[r2SCAN+rVV10] Au1 Cs8 Cu16 Se32 V7 (space group P1, #1): bulk modulus = 23 GPa
[r2SCAN] In9 Mg2 Sr3 (space group Immm, #71): bulk modulus = 41 GPa
[r2SCAN+rVV10] Ag1 Cu1 Si1 Te3 (space group P21/m, #11): bulk modulus = 56 GPa
[r2SCAN] Ca1 H1 Si1 (space group R-3m, #166): bulk modulus = 58 GPa
[r2SCAN] Hf5CrSb2 (space group I4/mcm): bulk modulus = 120 GPa
[r2SCAN] Si1 Ta2 V3 (space group P63/mmc, #194): bulk modulus = 206 GPa
[r2SCAN] Fe3 Ga2 Mn3 (space group Pmmm, #47): bulk modulus = 121 GPa
[r2SCAN+rVV10] CsCu2TaSe4 (space group Ama2): bulk modulus = 25 GPa
[r2SCAN] Ba2 Ir1 O3 (space group Immm, #71): bulk modulus = 109 GPa
[r2SCAN+rVV10] Nb2 S3 (space group P21/m, #11): bulk modulus = 94 GPa
[r2SCAN] Ba2Zn6Si3 (space group P-62m): bulk modulus = 58 GPa
[r2SCAN] Co2 Si1 Zn1 (space group Fm-3m, #225): bulk modulus = 214 GPa
[r2SCAN+D4] Ta1 Te3 (space group Cmcm, #63): bulk modulus = 38 GPa
[r2SCAN] Fe1 Gd2 Ni1 (space group P63/mmc, #194): bulk modulus = 47 GPa
[r2SCAN] Ba1 Ir1 Zn2 (space group Cmcm, #63): bulk modulus = 54 GPa
[r2SCAN+U] Li3 Ni5 O10 (space group P1, #1): bulk modulus = 110 GPa
[r2SCAN] ZnAl (space group R-3m): bulk modulus = 90 GPa
[PBEsol] B2 ScAg (space group Pm-3m, #221): bulk modulus = 93 GPa
[r2SCAN+rVV10] Ag2 Ge1 Mg1 S4 (space group I-4, #82): bulk modulus = 64 GPa
[r2SCAN] Pd23SnSb12Te12 (space group R3): bulk modulus = 104 GPa
[r2SCAN] Ni1 O2 Pd1 (space group R-3m, #166): bulk modulus = 198 GPa
[r2SCAN] Re3Fe (space group I4/mmm): bulk modulus = 324 GPa
[r2SCAN] Pb2 Rh3 S2 (space group R-3m, #166): bulk modulus = 96 GPa
[r2SCAN+rVV10] As2 Se3 (space group C2/m, #12): bulk modulus = 28 GPa [experiment: As2 Se3 (amorphous): bulk modulus 14.37 GPa (298 K, adiabatic)]
[r2SCAN] CaZnSiO4·H2O (space group Cc, #9): bulk modulus = 97 GPa
[r2SCAN+U] Ge12 Ni7 O32 Pb1 (space group Cm, #8): bulk modulus = 151 GPa
[PBEsol] Ru5 Si3 Zr2 (space group R-3m, #166): bulk modulus = 245 GPa
[r2SCAN] LiIrCu (space group C2/m): bulk modulus = 158 GPa
[r2SCAN] ZrTi2O6 (space group Pbcn): bulk modulus = 200 GPa
[r2SCAN+U] As1 Bi1 Ni1 O5 (space group P21/c, #14): bulk modulus = 87 GPa
[r2SCAN+rVV10] ilmenite MgTiO3: bulk modulus = 183 GPa [experiment: bulk modulus 161 GPa (single crystal, high-pressure single-crystal X-ray diffraction)]
[r2SCAN] Cu3 Sb4 V2 (space group P63/mmc, #194), no spin: bulk modulus = 113 GPa